Computed values

- ordered Ga0.5Al0.5As0.25Sb0.75 (space group P3m1, No. 156): r²SCAN+SOC volume 27.7 Å³ per atom
- ordered In0.25Al0.75Sb (space group P3m1, No. 156), +1% isotropic strain within the (11-20) plane: r²SCAN volume 31.2 Å³ per atom
- Al5P4As (space group I-4m2): r²SCAN volume 21.0 Å³ per atom
- Li7TaO6 (space group R3, No. 146), +1.2% isotropic strain within the (0001) plane: r²SCAN+rVV10+SOC volume 9.2 Å³ per atom
- SiSbSe3 (space group R-3, No. 148): SevenNet-0+D3(BJ) (machine-learned potential) volume 25.1 Å³ per atom
- Pt2AgB (space group Cmmm, No. 65): r²SCAN volume 14.7 Å³ per atom
- BaAuAgSn2 (space group F222): HSE06 volume 26.8 Å³ per atom
- ZrIrCu (space group Cmcm): r²SCAN+D3(BJ)-ATM+SOC volume 16.2 Å³ per atom
- SiP (space group P-3m1), -1% biaxial strain in the (0001) plane: rev-vdW-DF2 volume 20.3 Å³ per atom; vs experimental value: unstrained SiP (Cmc21): volume = 20.64 Å³/atom (293 K, diffraction)
- TaW3Se7Te (space group P3m1, No. 156): r²SCAN+D3(BJ) volume 21.4 Å³ per atom
- K2NiF4-type Ba2ZrO4, uniaxial strain ε = +1% along [100]: vdW-DF volume 18.0 Å³ per atom; vs experimental value: unstrained Ba2ZrO4 (I4/mmm): volume = 17.16 Å³/atom (diffraction)
- CaSc2ZrO6 (space group R-3, No. 148): BLYP volume 14.8 Å³ per atom
- ordered NbW0.5Mo1.5 (space group Cmm2, No. 35): PBEsol volume 16.0 Å³ per atom
- ordered Ba0.5Sr0.5O (space group Pbcm, No. 57), (2,2) superlattice: PBEsol volume 18.2 Å³ per atom
- MoSi2C3 (space group P3m1, No. 156): WC volume 11.1 Å³ per atom
- HfNb2Ru3 (space group P4/mmm, No. 123): PET-OMat-S (machine-learned potential) volume 16.4 Å³ per atom
- ZrInAl2 (space group P4/mmm, No. 123): PET-OMAD-S (machine-learned potential) volume 18.4 Å³ per atom
- Mg3GeSe4 (space group I-42m, No. 121): SevenNet-0 (machine-learned potential) volume 28.3 Å³ per atom
- PdIn2 (space group I4/mcm, No. 140): HSE06 volume 20.6 Å³ per atom
- CaAuC2 (space group Amm2, No. 38): PBEsol volume 14.5 Å³ per atom
- AgZrZn2 (space group Amm2): r²SCAN volume 17.0 Å³ per atom
- Hf6Nb2VIn3 (space group Cmmm, No. 65): PET-OMat-S (machine-learned potential) volume 20.8 Å³ per atom
- La4Se3SF4 (space group Fmm2): PBEsol volume 20.3 Å³ per atom
- ordered LiIn0.5Ga0.5Se2 (space group I-4, No. 82), at 3 GPa: PBEsol volume 22.7 Å³ per atom
- ordered Sr0.5Ca0.5TiN2 (space group P4mm, No. 99): r²SCAN volume 14.0 Å³ per atom
- Ca2LaTaSe6 (space group R-3, No. 148): GAM volume 30.0 Å³ per atom
- BaSrCuO2Se (space group I4/mmm, No. 139): HSE06 volume 19.0 Å³ per atom
- LaHfPt2Ge2 (space group P-3m1, No. 164): HSE06 volume 19.9 Å³ per atom
- ordered SrAgP0.5As0.5 (space group Amm2, No. 38): PBEsol volume 23.3 Å³ per atom
- wurtzite-stannite Cu2CdSiS4, at 7.5 GPa: PBEsol volume 17.3 Å³ per atom; vs experimental value: Cu2CdSiS4 (Pmn21) at ambient pressure: volume = 19.24 Å³/atom (diffraction)
- LaZnGe (space group P-6m2): r²SCAN volume 23.2 Å³ per atom
- AuAgO2 (space group Pmna, No. 53): SCAN+rVV10 (remark: doubtful: it relaxed to a cell whose proportions differ from the given one's by over 8%) volume 14.3 Å³ per atom